DFT results

[r2SCAN] C1 Pb6 Si3 (I-4m2): formation enthalpy = 0.51 eV atom⁻¹
[r2SCAN] Cs2 I6 Li1 Mn1 (P-3m1): DOS within ~0.2 eV of E_F = 0.291 states/eV per atom, spin polarization near the Fermi level = 99.37 %, largest local spin magnetic moment μ_spin = 4.123 μB
[PBEsol] As4 Ca2 Hg1 Mg1 (I-4m2): DOS within ~0.2 eV of E_F = 0.162 states/eV per atom
[PET-OMat-S (machine-learned potential)] Cd1 Cs1 K1 Pb1 (Ama2): frequency of the lowest Γ-point optical mode (negative values denote imaginary frequencies) = 26.88 cm⁻¹
[WC] Bi1 Ga2 Mg5 (I4/mmm): theoretical E_g = 0.00 eV
[GAM] Lu4FeCd3 (P4/mmm): formation enthalpy = 0.00 eV atom⁻¹
[WC] Cu1 Mo1 Nb2 (P4/mmm): DOS within ~0.2 eV of E_F = 0.833 states/eV per atom, avg. Fermi velocity v_F = 3.491 10⁵ m/s
[PBEsol] Al1 Co4 Ge1 Mn2 (R-3m): DOS within ~0.2 eV of E_F = 0.388 states/eV per atom, spin polarization near the Fermi level = 94.10 %, polycrystalline shear modulus in the Voigt-Reuss-Hill approximation = 109.4 GPa, Young's modulus E in the Hill approximation = 281.8 GPa, second-order elastic constant C11 = 400.5 GPa, second-order elastic constant C12 = 147.2 GPa
[HSE06] open-framework Si (Si24) (Cmcm): cell parameter a = 3.822 angstrom, lattice parameter b = 10.68 angstrom, c lattice constant = 12.67 angstrom, D_calc = 2.164 g/cc, average nearest-neighbour interatomic distance = 2.337 angstrom, shortest Si nearest-neighbour distance = 2.332 angstrom; vs observed: a = 3.818, b = 10.692, c = 12.637 Å (powder X-ray diffraction, on the paper's own axes), density 2.163 g/cm³ (Si24)
[PBEsol] ordered Hf0.5Zr0.5O2 (I4_1/a), (001) plane strained biaxially by -1%: lattice strain perpendicular to the (001) planes = 0.451 %
[HSE06] VRuCoPd (Pmmm): theoretical E_g = 0.00 eV
[HSE06+BSE] K2TaNbO6 (Imm2): binding energy of the lowest zero-momentum exciton = 0.414 eV, refractive index at 589 nm including excitonic effects = 2.328; vs observed: KTa0.5Nb0.5O3 (alloy): refractive index 2.275 (film, at 488 nm)
[HSE06] Ge2 Pb1 Si1 (Amm2): DOS within ~0.2 eV of E_F = 0.028 states/eV per atom
[BEEF-vdW] Ag1 La4 S7 (C2/m): DOS within ~0.4 eV of E_F = 0.066 states/eV per atom
[HSE06] ordered Cd0.25Hg0.75Te (Pmn2_1), (001)-plane biaxial strain: -2.25%, cell clamped out of plane: theoretical E_g^dir = 0.414 eV
[r2SCAN] epsilon1-Cu3Ge (Pmmn), +2% strain along [100], no Poisson relaxation: DOS within ~0.2 eV of E_F = 0.263 states/eV per atom, elastic strain energy = 2.933 meV/atom, stress along the uniaxial loading direction (positive for tension) = 4.107 GPa
[MACE-MPA-0+D3(BJ) (machine-learned potential)] Cl1 H4 In1 Na2 O4 (P4/nmm): volume per atom = 13.5 Å³/atom
[PBEsol] As1 Au1 Zn1 (P6_3mc): frequency of the lowest Γ-point optical mode (negative values denote imaginary frequencies) = 29.62 cm⁻¹
[HSE06+D3] Al1 Cl1 S1 (R3m): theoretical E_g^dir = 5.215 eV, polycrystalline shear modulus in the Voigt-Reuss-Hill approximation = 12.82 GPa, Young's modulus E in the Hill approximation = 32.49 GPa, second-order elastic constant C11 = 91.25 GPa, second-order elastic constant C12 = 25.77 GPa, second-order elastic constant C13 = 4.21 GPa
[LDA] LaYScAlO6 (R3), -1.5% uniaxial strain along [11-20]: theoretical E_g = 4.22 eV
[r2SCAN] Cu2 H1 P1 S4 (P1) (remark: doubtful: it includes the strain energy of another functional's geometry): formation enthalpy = -0.31 eV atom⁻¹
[PBEsol] NaCl-type InAs, at a pressure of 3 GPa: volume per atom = 21.7 Å³/atom; vs observed: InAs (F-43m) at ambient pressure: volume 27.79 Å³/atom (diffraction)
[vdW-DF2] Co2 Nb1 Si1 (Fm-3m): net magnetic moment μ = 0.45 μB/atom
[v2-sregTM] calcium ferrite-type CaAl2O4: theoretical E_g = 4.96 eV